Calculated properties

* rhombohedral La₂NiZnO₆ in R-3, -1.5% uniaxial strain along [0001]: LDA calculated lowest direct band-gap energy E_dir 1.000 eV
* cubic GaAl₃N₄ in P-43m, +2% biaxial strain in the (001) plane, other dimensions held: HSE06@PBE calculated lowest direct band-gap energy E_dir 4.218 eV; vs experiment: GaAl3N4 (alloy, P63mc): band gap = 5.2 eV (film, doped, 295 K, photoluminescence)
* orthorhombic TaVO₅ in Cmcm: GLLB-SC calculated lowest direct band-gap energy E_dir 2.384 eV
* SnGeN2 in Ima2: HSE06@PBE calculated lowest direct band-gap energy E_dir 2.077 eV